PBEsol run on hexagonal CuS finished: cell volume per atom = 16 Å3/atom; vs expt.: volume 17.01 Å³/atom (diffraction)